Simulation summary

We ran SevenNet-l3i5 (machine-learned potential) on CrIr5 (space group P-62m) and found that its c44 is 92.64 GPa, its isotropic Poisson ratio (VRH) is 0.358, its polycrystalline longitudinal sound velocity is 4.839 km s⁻¹, its polycrystalline transverse sound velocity is 2.275 km s⁻¹ and its θD from the mean sound velocity is 315.3 K.
We ran PET-OMat-S (machine-learned potential) on PdV2 (space group No. 129) and found that its c44 is 47.99 GPa, its isotropic Poisson ratio (VRH) is 0.382, its polycrystalline longitudinal sound velocity is 5.332 km s⁻¹, its polycrystalline transverse sound velocity is 2.333 km s⁻¹ and its θD from the mean sound velocity is 324.7 K.
When AlRuSrO6 (space group No. 149) is calculated with MACE-MPA-0 (machine-learned potential), the c44 is 25.92 GPa, the isotropic Poisson ratio (VRH) is 0.334, the polycrystalline longitudinal sound velocity is 5.489 km s⁻¹, the polycrystalline transverse sound velocity is 2.744 km s⁻¹ and the θD from the mean sound velocity is 383.3 K.
When Tl2SrBaI6 (space group No. 146) is calculated with PET-OMat-S (machine-learned potential), the c44 is 4.88 GPa and the isotropic Poisson ratio (VRH) is 0.374.
When Ag3Cu (space group R-3m) is calculated with PET-OMat-S (machine-learned potential), the c44 is 21.87 GPa, the isotropic Poisson ratio (VRH) is 0.382, the polycrystalline longitudinal sound velocity is 3.611 km s⁻¹, the polycrystalline transverse sound velocity is 1.579 km s⁻¹ and the θD from the mean sound velocity is 208.8 K.
When WNb4C2N3 (space group No. 156) is calculated with PET-OMat-S (machine-learned potential), the c44 is 139.1 GPa and the isotropic Poisson ratio (VRH) is 0.268.
When NbCoGe2 (space group No. 129) is calculated with MACE-MPA-0 (machine-learned potential), the c44 is 109.9 GPa, the isotropic Poisson ratio (VRH) is 0.285, the polycrystalline longitudinal sound velocity is 5.878 km s⁻¹, the polycrystalline transverse sound velocity is 3.223 km s⁻¹ and the θD from the mean sound velocity is 434.0 K.
We ran r2SCAN on cubic perovskite SRO and found that its c44 is 76.37 GPa, its largest atomic spin magnetic moment is 1.268 Bohr magnetons, its isotropic Poisson ratio (VRH) is 0.277, its polycrystalline longitudinal sound velocity is 6.944 km s⁻¹, its polycrystalline transverse sound velocity is 3.860 km s⁻¹ and its θD from the mean sound velocity is 555.7 K. As measured, SrRuO3 (Pnma) has an ordered moment of 1.4 μB (for Ru, neutron powder diffraction), a Poisson's ratio of 0.343 (polycrystal, 97% dense, ultrasonic pulse-echo), a longitudinal speed of sound of 6.312 km/s (polycrystal, 295 K, experimental column of Table IV), a transverse speed of sound of 3.083 km/s (polycrystal, 295 K, experimental column of Table IV) and a Debye temperature of 448 K (polycrystal, from elastic constants, speeds of sound).
When PdSc2Mg2 (space group No. 139) is calculated with SevenNet-l3i5 (machine-learned potential), the c44 is 17.45 GPa, the isotropic Poisson ratio (VRH) is 0.373, the polycrystalline longitudinal sound velocity is 4.244 km s⁻¹, the polycrystalline transverse sound velocity is 1.908 km s⁻¹ and the θD from the mean sound velocity is 229.9 K.
When Zr2BTe (space group No. 194) is calculated with PET-MAD-S 1.6 (machine-learned potential), the c44 is 101.3 GPa, the isotropic Poisson ratio (VRH) is 0.202, the polycrystalline longitudinal sound velocity is 5.733 km s⁻¹, the polycrystalline transverse sound velocity is 3.504 km s⁻¹ and the θD from the mean sound velocity is 429.5 K.
When Pt6Ba2GeAs (space group No. 166) is calculated with PET-MAD-S 1.6 (machine-learned potential), the c44 is 22.48 GPa, the isotropic Poisson ratio (VRH) is 0.370, the polycrystalline longitudinal sound velocity is 3.679 km s⁻¹, the polycrystalline transverse sound velocity is 1.669 km s⁻¹ and the θD from the mean sound velocity is 200.8 K.
When AlIn6P2As5 (space group No. 160) is calculated with MACE-MPA-0 (machine-learned potential), the c44 is 20.07 GPa, the isotropic Poisson ratio (VRH) is 0.324 and the hardness (Vickers, empirical estimate) is 3.533 GPa.
We ran MACE-MPA-0 (machine-learned potential) on Co3Fe3Mn (space group No. 160) and found that its c44 is 46.39 GPa, its isotropic Poisson ratio (VRH) is 0.313, its polycrystalline longitudinal sound velocity is 4.837 km s⁻¹, its polycrystalline transverse sound velocity is 2.522 km s⁻¹ and its θD from the mean sound velocity is 376.1 K.
We ran PET-OMat-S (machine-learned potential) on W3Cr2 (space group P4/mmm) and found that its c44 is 107.7 GPa, its isotropic Poisson ratio (VRH) is 0.304, its polycrystalline longitudinal sound velocity is 5.358 km s⁻¹, its polycrystalline transverse sound velocity is 2.843 km s⁻¹ and its θD from the mean sound velocity is 389.1 K.
We ran PET-OMat-S (machine-learned potential) on InSrP (space group No. 129) and found that its c44 is 17.77 GPa, its isotropic Poisson ratio (VRH) is 0.238, its polycrystalline longitudinal sound velocity is 3.837 km s⁻¹, its polycrystalline transverse sound velocity is 2.250 km s⁻¹ and its θD from the mean sound velocity is 240.1 K.
We ran EAM (force field) on Al4Cu2Ti (space group No. 160) and found that its c44 is 24.55 GPa, its isotropic Poisson ratio (VRH) is 0.342, its polycrystalline longitudinal sound velocity is 5.227 km s⁻¹, its polycrystalline transverse sound velocity is 2.559 km s⁻¹ and its θD from the mean sound velocity is 342.0 K.
When BaCaZn2Sn2 (space group P-3m1) is calculated with PET-MAD-S 1.6 (machine-learned potential) (remark: doubtful: it relaxed to a cell whose proportions differ from the given one's by over 8%), the c44 is 29.11 GPa, the isotropic Poisson ratio (VRH) is 0.208, the polycrystalline longitudinal sound velocity is 3.888 km s⁻¹, the polycrystalline transverse sound velocity is 2.361 km s⁻¹ and the θD from the mean sound velocity is 255.8 K.
We ran MACE-MPA-0 (machine-learned potential) on PdCoTi2 (space group No. 123) and found that its c44 is 46.71 GPa, its isotropic Poisson ratio (VRH) is 0.372, its polycrystalline longitudinal sound velocity is 4.919 km s⁻¹, its polycrystalline transverse sound velocity is 2.222 km s⁻¹ and its θD from the mean sound velocity is 306.9 K.
When CdZn5Se4Te2 (space group P31m) is calculated with PBEsol, the c44 is 19.72 GPa, the isotropic Poisson ratio (VRH) is 0.317, the polycrystalline longitudinal sound velocity is 3.998 km s⁻¹, the polycrystalline transverse sound velocity is 2.070 km s⁻¹ and the θD from the mean sound velocity is 235.5 K.
When Pd6TiZr (space group No. 194) is calculated with EAM (force field), the c44 is 26.78 GPa, the highest Γ-point phonon frequency of the simulation cell is 233.3 cm^-1, the energy of mixing ΔE_mix (reference states: TiPd3 and ZrPd3, both in space group P63/mmc) is -7.393 meV/atom, the isotropic Poisson ratio (VRH) is 0.401, the polycrystalline longitudinal sound velocity is 4.406 km s⁻¹ and the polycrystalline transverse sound velocity is 1.793 km s⁻¹.
When CsKIn3 (space group I4/mmm) is calculated with PBEsol, the c44 is 4.11 GPa, the highest Γ-point phonon frequency of the simulation cell is 210.3 cm^-1, the isotropic Poisson ratio (VRH) is 0.291, the polycrystalline longitudinal sound velocity is 2.590 km s⁻¹, the polycrystalline transverse sound velocity is 1.407 km s⁻¹ and the θD from the mean sound velocity is 139.9 K.
We ran PET-OMat-S (machine-learned potential) on Co3Ga2Al (space group P4/mmm) and found that its c44 is 114.3 GPa, its isotropic Poisson ratio (VRH) is 0.317, its polycrystalline longitudinal sound velocity is 5.779 km s⁻¹, its polycrystalline transverse sound velocity is 2.991 km s⁻¹ and its θD from the mean sound velocity is 437.4 K.
When Pt4RhV5 (space group No. 123) is calculated with PET-OMat-S (machine-learned potential), the c44 is 149.9 GPa, the isotropic Poisson ratio (VRH) is 0.271, the polycrystalline longitudinal sound velocity is 5.412 km s⁻¹, the polycrystalline transverse sound velocity is 3.032 km s⁻¹ and the θD from the mean sound velocity is 415.4 K.
When ScHfP2 (space group R-3m) is calculated with PET-MAD-S 1.6 (machine-learned potential), the c44 is 99.33 GPa, the isotropic Poisson ratio (VRH) is 0.228, the polycrystalline longitudinal sound velocity is 5.735 km s⁻¹, the polycrystalline transverse sound velocity is 3.405 km s⁻¹ and the θD from the mean sound velocity is 426.3 K.
When GaIrBa2N (space group No. 123) is calculated with PET-OMat-S (machine-learned potential), the c44 is 21.72 GPa and the isotropic Poisson ratio (VRH) is 0.326.
When YAuSi (space group P-6m2) is calculated with SevenNet-0 (machine-learned potential), the c44 is 22.36 GPa, the isotropic Poisson ratio (VRH) is 0.397, the polycrystalline longitudinal sound velocity is 3.920 km s⁻¹, the polycrystalline transverse sound velocity is 1.623 km s⁻¹ and the θD from the mean sound velocity is 198.2 K.
When Mg3ScNi4 (space group P4/mmm) is calculated with MACE-MPA-0 (machine-learned potential), the c44 is 54.19 GPa, the isotropic Poisson ratio (VRH) is 0.305, the polycrystalline longitudinal sound velocity is 5.277 km s⁻¹, the polycrystalline transverse sound velocity is 2.793 km s⁻¹ and the θD from the mean sound velocity is 380.2 K.
When Mo2VB2 (space group No. 127) is calculated with PET-OMAD-S (machine-learned potential), the c44 is 195.0 GPa, the isotropic Poisson ratio (VRH) is 0.232, the polycrystalline longitudinal sound velocity is 7.906 km s⁻¹, the polycrystalline transverse sound velocity is 4.671 km s⁻¹ and the θD from the mean sound velocity is 701.0 K.
We ran MACE-MPA-0 (machine-learned potential) on Ti4WCo3 (space group P4/mmm) and found that its c44 is 49.79 GPa, its isotropic Poisson ratio (VRH) is 0.368, its polycrystalline longitudinal sound velocity is 5.397 km s⁻¹, its polycrystalline transverse sound velocity is 2.466 km s⁻¹ and its θD from the mean sound velocity is 344.2 K.
We ran SevenNet-l3i5 (machine-learned potential) on AlAg4 (space group No. 87) and found that its c44 is 20.19 GPa, its isotropic Poisson ratio (VRH) is 0.423, its polycrystalline longitudinal sound velocity is 3.560 km s⁻¹, its polycrystalline transverse sound velocity is 1.297 km s⁻¹ and its θD from the mean sound velocity is 169.1 K.
When RhKSe2 (space group No. 164) is calculated with PET-MAD-S 1.6 (machine-learned potential), the c44 is 27.68 GPa, the isotropic Poisson ratio (VRH) is 0.276, the polycrystalline longitudinal sound velocity is 4.317 km s⁻¹, the polycrystalline transverse sound velocity is 2.402 km s⁻¹ and the θD from the mean sound velocity is 279.8 K.
When MoW2Ta2 (space group No. 166) is calculated with EAM (force field), the c44 is 104.3 GPa, the isotropic Poisson ratio (VRH) is 0.308, the polycrystalline longitudinal sound velocity is 4.889 km s⁻¹, the polycrystalline transverse sound velocity is 2.574 km s⁻¹ and the θD from the mean sound velocity is 336.2 K.